With DFT (PBEsol), we obtain for ordered In0.8Al0.2P0.8Sb0.2 [I-4, #82] (remark: without LO-TO splitting) an ω_max(Γ) of 398 cm^-1. With DFT (PBE), we obtain for the (11-20) surface of MgHgZnTe3 [P3m1] (6.7 Å film) (remark: doubtful: it includes the strain energy of another functional's geometry) an E_surf of 0.3 J m⁻². With DFT (PBEsol), we obtain for a (100) slab of GeO2 (germanium(IV) oxide) [P43212, #96] (10.0 Å film) an electron affinity of 5.2 eV. With DFT (LDA), we obtain for CuScAsCl [R3m, #160] an atomic volume of 21 Å³ per atom. With PET-OMat-S (machine-learned potential), we obtain for CuAg5GaSn [Amm2, #38] a formation energy from the elements of 0.0 eV/atom. Calculations on neutral antisite palladium on the arsenic sublattice (Pd_As) (next to 6 Mn and 3 Pd) in MnPdAs [P31m, #157] (27-atom cell) with DFT (PBE) yield a density of states N(E) averaged over approximately E_F ± 0.4 eV of 0.533 states/eV per atom, a spin polarization P close to the Fermi level of -14.60 %, a net spin magnetization integrated over the cell of 33.61 Bohr magnetons and a largest on-site spin moment of 3.938 Bohr magnetons. Calculations on the (100) surface of Cd4HgTe5 [Imm2] (9.4 Å film) with DFT (PBE) yield a calculated lowest direct bandgap of 1.158 eV. Experiment gives bulk Cd4HgTe5 (alloy, F-43m) a band gap of 1.05 eV (300 K, optical transmission). Calculations on AlNbCSi [R3m, #160] with vdW-DF-cx yield a density of states N(E) averaged over approximately E_F ± 0.4 eV of 0.291 states/eV per atom. Calculations on a (0001) film of MgCd3 (about 10 Å thick, with Na for the outermost Mg) with DFT (PBEsol) yield an average distance from each atom to its closest neighbor of 3.053 angstrom, a thickness excluding van der Waals radii of 9.271 angstrom and a nearest-neighbor distance between a substituted site and the rest of the film of 3.196 angstrom. With DFT (PBE), we obtain for a (11-20) slab of CdScInO4 [R3m, #160] (3.5 Å film) an electron affinity of 4.1 eV. Calculations on Ti2CN [P-3m1] with optB88-vdW yield a density of states N(E) averaged over approximately E_F ± 0.2 eV of 0.426 states/eV per atom and a mean magnitude of the group velocity on the Fermi surface of 3.717 10⁵ m/s. Calculations on a neutral missing aluminum atom (v_Al) in Ti4Al2CN [P-3m1, #164] (32-atom cell, from the pure elements) with DFT (LDA) (remark: doubtful: it includes the strain energy of another functional's geometry) yield an energy of formation of 3.3 eV.